DFT-PBE gives a GaTiSb(100) slab in Fdd2, #43 (d_slab = 6.7 Å) a DOS within ~0.2 eV of EF of 0.918 states/eV per atom. PBEsol+D3(BJ)+SOC gives a 2D sheet of 2H β-gallium(II) selenide (number of layers: 4) an ionization energy of 5.2 eV. Experimentally, GaSe (P-6m2) has an ionisation energy of 5.4 eV (ultraviolet photoemission in ultrahigh vacuum). PBE0@PBE gives a GaInAlPSb₂(110) slab in C222₁, #20 (d_slab = 17.2 Å) an EA of 3.1 eV. DFT-PBE gives Zn₆CdMgO₈ in Imm2, #44 a volume per atom of 13 Å3/atom. r²SCAN+D3(BJ)-ATM gives a neutral S vacancy (next to 2 Nb and 1 Sn) in NbSnS4 in P2/m (24-atom cell) a DOS within ~0.4 eV of EF of 0.306 states/eV per atom. DFT-PBEsol predicts that the Zn_In defect in AlInO₃ in R3c, #161 (1 in every 8 substituted) (remark: doubtful: the moment doesn't fit the electron count, so bands are partly filled on this k-mesh) has a net spin magnetic moment per cell of 0.544 μB and a maximum local spin moment of 0.048 μB. PBE+D3(BJ) predicts that a 2D sheet of Mo₂WS₃Se₃ in Cm, #8 (1L) has a calculated bandgap of 1.7 eV. DFT-PBE predicts that N substituting for C in HfNbC2 in P3m1 (1 in 18) has a substitution energy E_sub of -1.6 eV.